Simulation summary

Task: estimate the hybrid DFT (HSE06) result for Cs3BAs2 (space group P21/c, #14).
Answer: theoretical energy band gap 2.30 eV
Experimentally, Cs3BAs2 (monoclinic) has a band gap of 1.8 eV (single crystal).

Q: What does optB86b-vdW give for CHAsO (space group P3m1, #156)?
A: The theoretical energy band gap is 2.17 eV.

Task: estimate the hybrid DFT (HSE06) result for Ba3PbS4 (space group I4/mmm, #139).
Answer: theoretical energy band gap 2.56 eV

Task: estimate the hybrid DFT (HSE06) result for K3TaO4 (space group C2/m, #12).
Answer: theoretical energy band gap 5.57 eV

Task: estimate the G0W0 with spin-orbit coupling result for CsYSe4 (space group P4/nbm, #125).
Answer: theoretical energy band gap 1.76 eV

Q: What does DD-RSH-CAM with spin-orbit coupling give for LiAgBr2 (space group R-3m, #166)?
A: The theoretical energy band gap is 4.97 eV.

Task: estimate the hybrid DFT (HSE06) result for TlBa2TaO6 (space group Fm-3m, #225).
Answer: theoretical energy band gap 4.05 eV

Q: What does G0W0 with spin-orbit coupling give for Ba5H2O2I4 (space group Cmcm, #63)?
A: The theoretical energy band gap is 5.54 eV.

Q: What does hybrid DFT (HSE06) give for Li2HfCl6 (lithium hafnium chloride) (space group R-3, #148)?
A: The theoretical energy band gap is 5.49 eV.

Q: What does DFT-PBEsol give for LiLaPd2 (space group Fm-3m, #225)?
A: The theoretical energy band gap is 0.00 eV.

Task: estimate the GW (G0W0@r2SCAN) result for ordered W0.5Mo0.5S2 (space group P-6m2, #187).
Answer: theoretical energy band gap 1.36 eV
Measurements on W0.5Mo0.5S2 (alloy, P63/mmc) find a band gap of 1.4 eV (photoluminescence at ambient conditions).

Task: estimate the r2SCAN+rVV10 result for SrLaIn2As3 (space group P21/m, #11).
Answer: theoretical energy band gap 0.30 eV